HfWCSi [R3m] | r²SCAN | formation energy from the elements: -0.32 eV per atom
Li2InSn [P63/mmc], pressure: 2 GPa | LDA | theoretical band gap: 0.00 eV
caesium antimonide [Fm-3m], pressure: 2 GPa | LDA | electron effective mass m*: 0.35 m_0
KTlAl2F8 [Cmmm] | revPBE | electron effective mass m*: 0.77 m_0
Sc4PdGe8 [Pmm2], pressure: 5 GPa | PBEsol | lattice parameter a: 3.764 Å | b lattice parameter: 3.792 Å | c: 15.43 Å | D_calc: 6.540 g/cm^3 | mean nearest-neighbour (NN) spacing: 2.593 Å | first-shell ⟨d⟩ at the Sc site: 2.935 Å
SnSi5C6 [P3m1] | PET-MAD-S 1.6 (machine-learned potential) | G_VRH: 151.1 GPa | E_VRH: 360.9 GPa | stiffness matrix element C11: 417.9 GPa | stiffness matrix element C12: 106.8 GPa | stiffness matrix element C13: 59.83 GPa | stiffness matrix element C33: 479.6 GPa
Si2CGe [I-42d] | PET-OMat-S (machine-learned potential) | atomic volume: 15.1 Å³/atom
Mg3CdS4 [P-43m], (111) biaxial strain, ε = -1.5% | SevenNet-l3i5 (machine-learned potential) | strain energy Es: 3.139 meV atom⁻¹ | average in-plane stress (tensile positive): -1.429 GPa
MgCdGa4O8 [F-43m], (001) biaxial strain, ε = +1% | LDA | strain energy Es: 1.163 meV atom⁻¹ | average in-plane stress (tensile positive): 1.701 GPa
Fe3Co10Pt [P3m1], (0001)-plane biaxial strain: +2%, cell clamped out of plane | PBEsol | near-Fermi-level density of states (DOS, window half-width ≈ 0.4 eV): 1.177 states/eV per atom | near-EF spin polarization: -51.91 % | maximum site-projected spin moment: 2.504 Bohr magnetons | strain energy Es: 14.15 meV atom⁻¹ | average in-plane stress (tensile positive): 9.758 GPa
Ga2AlN3 [P3m1], +2.4% uniaxial strain along [11-20] | HSE06@PBE | theoretical band gap: 3.83 eV [experiment: Ga2AlN3 (alloy, P63mc): band gap 4.09 eV (film, photoluminescence peak)]
EuYN2 [P-6m2], at 5 GPa | WC | electronic DOS g(EF): 0.922 states/eV per atom | avg. Fermi velocity vF: 1.367 10⁵ m/s | near-EF spin polarization: 100 % | maximum site-projected spin moment: 6.141 Bohr magnetons
Sc3In2N5 [R-3m], (0001) biaxial strain, ε = -1.5% | PBEsol | theoretical band gap: 0.99 eV
Ba2TiTaO6 [P4/mmm] | PBEsol | atomic volume: 13.2 Å³/atom
Ti2Pt2GeSi [R3m], (11-20) biaxial strain, ε = -1% | PBEsol | theoretical band gap: 0.85 eV
Ba3LaAs2 [Immm] | PBE | theoretical band gap: 0.00 eV
RePdAgIn [F-43m] | MACE-MPA-0 (machine-learned potential) (remark: doubtful: the cell is unstable against strain in DFT) | stiffness matrix element C11: 129.5 GPa | stiffness matrix element C12: 150.9 GPa | stiffness matrix element C44: 77.74 GPa
TiSSe [P3m1] | PBE+D3(BJ) | D_calc: 4.569 g/cm^3 | mean nearest-neighbour (NN) spacing: 2.460 Å | lattice parameter a: 3.417 Å | c: 28.56 Å | average distance from the Ti site to its 6 nearest neighbors: 2.476 Å
L12 FePd3 [Pm-3m] | EAM (force field) | G_VRH: 58.63 GPa | E_VRH: 160.0 GPa | stiffness matrix element C11: 242.1 GPa | stiffness matrix element C12: 174.0 GPa | stiffness matrix element C44: 84.29 GPa | ν (Hill average): 0.364 [experiment: C11 206 GPa (L12 ordered (Cu3Au type), 80 K), C44 90 GPa (L12 ordered (Cu3Au type), 80 K)]
Mg3HgO4 [Cmmm], (100)-plane biaxial strain: -2.25%, cell clamped out of plane | PBE (remark: doubtful) | ε(0): 19.1
GeCTe4 [C2] | r²SCAN (remark: doubtful: it includes the strain energy of another functional's geometry) | formation energy from the elements: 0.52 eV per atom
calcium bromide chloride [P2/m], (001) biaxial strain, ε = -2.4% | PBEsol | reciprocal of the direction-averaged inverse hole effective mass: 1.414 m_0 | strain energy Es: 1.579 meV atom⁻¹ | average in-plane stress (tensile positive): -0.508 GPa
MnFePdNi5 [P4/mmm] | PBEsol | magnetic moment: 1.22 μB/atom
TiCu [R-3m] | LDA | atomic volume: 13.2 Å³/atom [experiment: TiCu (P4/mmm): volume 14.08 Å³/atom (diffraction)]
MgZn3S4 [P-43m], -0.5% biaxial strain in the (111) plane | LDA | theoretical band gap: 2.03 eV [experiment: Zn0.75Mg0.25S (alloy, P63mc): band gap 3.95 eV (film, 300 K, optical transmission)]
KTi2CP [P4mm], (110) biaxial strain, ε = -2.25% | r²SCAN | atomic volume: 21.2 Å³/atom
KGaSe2 [I-42d] | PBEsol | atomic volume: 28.4 Å³/atom
ZrPtSe4 [P2/c], -0.5% biaxial strain in the (100) plane | PET-MAD-S 1.6+D3(BJ) (machine-learned potential) | strain energy Es: 0.306 meV atom⁻¹ | average in-plane stress (tensile positive): -0.431 GPa
CsPbCl3 [Pnma] | PW91 | atomic volume: 34.8 Å³/atom [experiment: CsPbCl3 (Pm-3m): volume 35.22 Å³/atom (diffraction)]
Hf2VSnSe8 [P-3m1] | vdW-DF-cx (remark: doubtful: it includes the strain energy of another functional's geometry) | formation energy from the elements: -0.94 eV per atom
2H-copper(I) aluminate | PBE0 | theoretical Eg^dir: 4.677 eV
PbZn5S6 [P3m1] | PBE (remark: doubtful: it includes the strain energy of another functional's geometry) | formation energy from the elements: -0.71 eV per atom